DFT results

[PBEsol] Fe4GaAl5 [P4/mmm], spins ferromagnetic: elastic stiffness coefficient c13 = 117.9 GPa, elastic stiffness coefficient c33 = 161.7 GPa, elastic stiffness coefficient c44 = 118.1 GPa, maximum spin magnetic moment on a single atom = 0.757 Bohr magnetons, Voigt-Reuss-Hill Poisson ratio ν_VRH = 0.262, longitudinal wave speed cL in a polycrystal = 6.698 km/s
[SCAN+rVV10] VNi7 [Fm-3m, No. 225], +1% biaxial strain in the (001) plane (remark: doubtful): DOS near EF (about ±0.2 eV) = 0.888 states/eV per atom, spin polarization ratio near the Fermi energy = -78.70 %, maximum spin magnetic moment on a single atom = 0.965 Bohr magnetons
[LDA] cubic perovskite CsCdCl3: V/N = 27.1 Å3/atom; vs measured: volume 28.12 Å³/atom (diffraction)
[PET-OMat-S (machine-learned potential)] Fe5PdNi6 [Cmmm, No. 65]: V/N = 11.6 Å3/atom